monoclinic V2CdBr6 in C2/m; SevenNet-l3i5+D3(BJ) (machine-learned potential) (remark: not the ground state); shear modulus (Hill average): 10.53 GPa; Young's modulus (Hill average): 26.99 GPa; Poisson's ratio (Hill average): 0.282
CoPtNiAl in R3m; EAM (force field) (remark: doubtful: it relaxed to a cell whose proportions differ from the given one's by over 8%); shear modulus (Hill average): 49.44 GPa; Young's modulus (Hill average): 134.3 GPa; elastic constant C11: 239.8 GPa; elastic constant C12: 132.4 GPa; elastic constant C13: 112.0 GPa; elastic constant C33: 231.6 GPa
Cd4MgS3Se2 in Cm; SevenNet-0 (machine-learned potential); shear modulus (Hill average): 13.00 GPa; Young's modulus (Hill average): 35.70 GPa; highest zone-centre vibration of the computed cell: 308.1 cm⁻¹; Poisson's ratio (Hill average): 0.373; longitudinal speed of sound in a polycrystal: 3.796 km/s; transverse speed of sound in a polycrystal: 1.706 km/s
monoclinic Hf4InGaC2 in C2/m; PET-OMat-S (machine-learned potential); shear modulus (Hill average): 90.45 GPa; Young's modulus (Hill average): 221.4 GPa; highest zone-centre vibration of the computed cell: 618.1 cm⁻¹; energy of mixing from Hf2GaC and Hf2InC in the P63/mmc structure: 11.60 meV/atom; Poisson's ratio (Hill average): 0.224; longitudinal speed of sound in a polycrystal: 4.773 km/s
orthorhombic Al5As2P2Sb in Imm2; GFN1-xTB (tight binding); shear modulus (Hill average): 30.06 GPa; Young's modulus (Hill average): 78.78 GPa; highest zone-centre vibration of the computed cell: 430.9 cm⁻¹; energy of mixing from Al5As4Sb and Al5P4Sb in the Imm2 structure: -25.09 meV/atom; Poisson's ratio (Hill average): 0.310; Vickers hardness (empirical estimate): 4.539 GPa
AuCu3 in Pmmm; PET-OMat-S (machine-learned potential); shear modulus (Hill average): 35.93 GPa; Young's modulus (Hill average): 99.34 GPa; Poisson's ratio (Hill average): 0.383; longitudinal speed of sound in a polycrystal: 3.967 km/s; transverse speed of sound in a polycrystal: 1.731 km/s; elastic Debye temperature: 244.9 K; vs experiment: AuCu3 (Pm-3m): Debye temperature 285 K (calorimetric, low-temperature limit); AuCu3 (fcc, Fm-3m): Young's modulus 114.74 GPa (polycrystal)
triclinic Ni2Cu13 in P-1; MEAM (force field); shear modulus (Hill average): 56.22 GPa; Young's modulus (Hill average): 149.7 GPa; Poisson's ratio (Hill average): 0.332; longitudinal speed of sound in a polycrystal: 4.994 km/s; transverse speed of sound in a polycrystal: 2.507 km/s; elastic Debye temperature: 369.0 K
monoclinic Li2HfZr3N6 in Cm; PET-OMat-S (machine-learned potential); shear modulus (Hill average): 68.55 GPa; Young's modulus (Hill average): 174.6 GPa; highest zone-centre vibration of the computed cell: 664.8 cm⁻¹; energy of mixing from LiHf2N3 and LiZr2N3 in the P-3m1 structure: 0.959 meV/atom; Poisson's ratio (Hill average): 0.274; longitudinal speed of sound in a polycrystal: 5.857 km/s
monoclinic AcLaTl2Te3Se in Pm; HSE06 hybrid DFT; shear modulus (Hill average): 15.63 GPa; Young's modulus (Hill average): 38.94 GPa; energy of mixing from AcLaTl2Se4 and AcLaTl2Te4 in the P2/m structure: 7.211 meV/atom; Poisson's ratio (Hill average): 0.246; longitudinal speed of sound in a polycrystal: 2.630 km/s; transverse speed of sound in a polycrystal: 1.527 km/s
HgPo in Fm-3m; PET-MAD-S 1.6 (machine-learned potential); shear modulus (Hill average): 16.68 GPa; Young's modulus (Hill average): 44.43 GPa; elastic constant C11: 67.64 GPa; elastic constant C12: 32.08 GPa; elastic constant C44: 15.99 GPa; Poisson's ratio (Hill average): 0.331
cubic RhNiGe in F-43m; PET-OMat-S (machine-learned potential); shear modulus (Hill average): 50.44 GPa; Young's modulus (Hill average): 137.2 GPa; elastic constant C11: 255.0 GPa; elastic constant C12: 118.4 GPa; elastic constant C44: 41.12 GPa; Poisson's ratio (Hill average): 0.360
tetragonal Mg12Zn2AlGa in P4/mmm; PET-OMat-S (machine-learned potential); shear modulus (Hill average): 17.40 GPa; Young's modulus (Hill average): 45.49 GPa; highest zone-centre vibration of the computed cell: 292.7 cm⁻¹; energy of mixing from Mg6ZnAl and Mg6ZnGa in the Cmmm structure: 0.526 meV/atom; Poisson's ratio (Hill average): 0.307; longitudinal speed of sound in a polycrystal: 4.877 km/s
hexagonal SrLa2Cu3Ag3 in P-62m; PET-OMAD-S (machine-learned potential) (remark: doubtful: it relaxed to a cell whose proportions differ from the given one's by over 8%); shear modulus (Hill average): 17.91 GPa; Young's modulus (Hill average): 48.41 GPa; highest zone-centre vibration of the computed cell: 162.0 cm⁻¹; energy of mixing from SrLa2Cu6 and SrLa2Ag6 in the P6/mmm structure: 14.09 meV/atom; Poisson's ratio (Hill average): 0.351; longitudinal speed of sound in a polycrystal: 3.254 km/s
V3CrPt12 in Im-3m; SevenNet-l3i5 (machine-learned potential); shear modulus (Hill average): 79.58 GPa; Young's modulus (Hill average): 213.3 GPa; highest zone-centre vibration of the computed cell: 199.2 cm⁻¹; energy of mixing from VPt3 and CrPt3 in the Pm-3m structure: -6.305 meV/atom; Poisson's ratio (Hill average): 0.340; longitudinal speed of sound in a polycrystal: 4.333 km/s
tetragonal MgAl2S4 in I-42m; HSE06 hybrid DFT; shear modulus (Hill average): 23.24 GPa; Young's modulus (Hill average): 59.65 GPa; elastic constant C11: 69.87 GPa; elastic constant C12: 52.49 GPa; elastic constant C13: 27.99 GPa; elastic constant C33: 63.48 GPa
hexagonal TaNb4V2N7 in P-6m2; PET-OMat-S (machine-learned potential); shear modulus (Hill average): 204.9 GPa; Young's modulus (Hill average): 505.7 GPa; elastic constant C11: 583.6 GPa; elastic constant C12: 170.5 GPa; elastic constant C13: 156.8 GPa; elastic constant C33: 725.9 GPa
monoclinic Rb3Lu2ScPo6 in C2/m; HSE06 hybrid DFT; shear modulus (Hill average): 16.22 GPa; Young's modulus (Hill average): 40.47 GPa; energy of mixing from RbScPo2 and RbLuPo2 in the R-3m structure: 2.037 meV/atom; Poisson's ratio (Hill average): 0.248; longitudinal speed of sound in a polycrystal: 2.653 km/s; transverse speed of sound in a polycrystal: 1.536 km/s
monoclinic Co3CuAl in P2/m; PET-OMat-S (machine-learned potential); shear modulus (Hill average): 69.21 GPa; Young's modulus (Hill average): 180.8 GPa; highest zone-centre vibration of the computed cell: 488.9 cm⁻¹; energy of mixing from Cu4Al and Co4Al in the R-3m structure: 56.27 meV/atom; Poisson's ratio (Hill average): 0.306; longitudinal speed of sound in a polycrystal: 5.695 km/s
orthorhombic PbGeO4 in Pnc2; r2SCAN meta-GGA; shear modulus (Hill average): 32.96 GPa; Young's modulus (Hill average): 92.49 GPa; energy of mixing from PbO2 and GeO2 in the Pbcn structure: 78.19 meV/atom; Poisson's ratio (Hill average): 0.403; longitudinal speed of sound in a polycrystal: 4.939 km/s; transverse speed of sound in a polycrystal: 1.989 km/s
Ga4AlN2As3 in R3m; PET-OMAD-S (machine-learned potential); shear modulus (Hill average): 38.57 GPa; Young's modulus (Hill average): 101.4 GPa; elastic constant C11: 135.5 GPa; elastic constant C12: 70.47 GPa; elastic constant C13: 54.35 GPa; elastic constant C33: 197.4 GPa
trigonal Zr2Sn2SSe7 in P3m1; optPBE-vdW; shear modulus (Hill average): 17.73 GPa; Young's modulus (Hill average): 43.87 GPa; elastic constant C11: 99.61 GPa; elastic constant C12: 23.83 GPa
tetragonal MgSnP in P4/nmm; SevenNet-0 (machine-learned potential); shear modulus (Hill average): 10.05 GPa; Young's modulus (Hill average): 27.17 GPa; elastic constant C11: 64.98 GPa; elastic constant C12: 31.25 GPa; elastic constant C13: 22.55 GPa; elastic constant C33: 27.10 GPa
rhombohedral Ti7VCN7 in R3m; PET-MAD-S 1.6 (machine-learned potential); shear modulus (Hill average): 158.2 GPa; Young's modulus (Hill average): 394.9 GPa; elastic constant C11: 460.6 GPa; elastic constant C12: 149.4 GPa; elastic constant C13: 175.2 GPa; elastic constant C33: 430.4 GPa
trigonal IrCo4Ni3 in P3m1; MACE-MPA-0 (machine-learned potential); shear modulus (Hill average): 102.0 GPa; Young's modulus (Hill average): 266.1 GPa; elastic constant C11: 394.3 GPa; elastic constant C12: 186.9 GPa; elastic constant C13: 124.6 GPa; elastic constant C33: 381.1 GPa
monoclinic MgV2O6 in C2/m; r2SCAN meta-GGA (remark: doubtful: this method may have relaxed the cell to another structure than the given one); shear modulus (Hill average): 26.80 GPa; Young's modulus (Hill average): 66.79 GPa
monoclinic Sb3As5Te6 in Pm; MACE-MPA-0 (machine-learned potential); shear modulus (Hill average): 16.85 GPa; Young's modulus (Hill average): 43.53 GPa; highest zone-centre vibration of the computed cell: 187.3 cm⁻¹; Poisson's ratio (Hill average): 0.292; longitudinal speed of sound in a polycrystal: 3.040 km/s; transverse speed of sound in a polycrystal: 1.648 km/s
Zr4WGe3 in I4/mcm; PET-OMat-S (machine-learned potential); shear modulus (Hill average): 61.57 GPa; Young's modulus (Hill average): 161.2 GPa; elastic constant C11: 251.7 GPa; elastic constant C12: 102.0 GPa; elastic constant C13: 71.51 GPa; elastic constant C33: 271.7 GPa
orthorhombic Mn3Al3SiGe2 in Fmm2; r2SCAN meta-GGA; shear modulus (Hill average): 136.0 GPa; Young's modulus (Hill average): 323.9 GPa; energy of mixing from MnAlSi and MnAlGe in the I4mm structure: 7.973 meV/atom; Poisson's ratio (Hill average): 0.191; longitudinal speed of sound in a polycrystal: 7.572 km/s; transverse speed of sound in a polycrystal: 4.680 km/s
tetragonal MgAg2Zn in P4/mmm; PET-OMat-S (machine-learned potential); shear modulus (Hill average): 20.30 GPa; Young's modulus (Hill average): 55.58 GPa; elastic constant C11: 104.6 GPa; elastic constant C12: 41.80 GPa; elastic constant C13: 68.39 GPa; elastic constant C33: 71.29 GPa
monoclinic Y5Ga2Ge2 in Cm; MACE-MPA-0 (machine-learned potential); shear modulus (Hill average): 43.12 GPa; Young's modulus (Hill average): 105.6 GPa; highest zone-centre vibration of the computed cell: 188.7 cm⁻¹; energy of mixing from Y5Ga4 and Y5Ge4 in the C2/m structure: -25.67 meV/atom; Poisson's ratio (Hill average): 0.225; longitudinal speed of sound in a polycrystal: 4.689 km/s
t-HfO2; SevenNet-l3i5 (machine-learned potential); shear modulus (Hill average): 49.13 GPa; Young's modulus (Hill average): 134.7 GPa; elastic constant C11: 355.0 GPa; elastic constant C12: 228.6 GPa; elastic constant C13: 53.39 GPa; elastic constant C33: 264.3 GPa; vs experiment: HfO2 (P21/c): shear modulus 109.2 GPa (powder, sonic resonance at room temperature); HfO2 (monoclinic, P21/c): Young's modulus 240 GPa (298 K)
monoclinic CoPtCu3 in Cm; EAM (force field); shear modulus (Hill average): 46.41 GPa; Young's modulus (Hill average): 125.8 GPa; Poisson's ratio (Hill average): 0.355; longitudinal speed of sound in a polycrystal: 4.117 km/s; transverse speed of sound in a polycrystal: 1.951 km/s; elastic Debye temperature: 284.6 K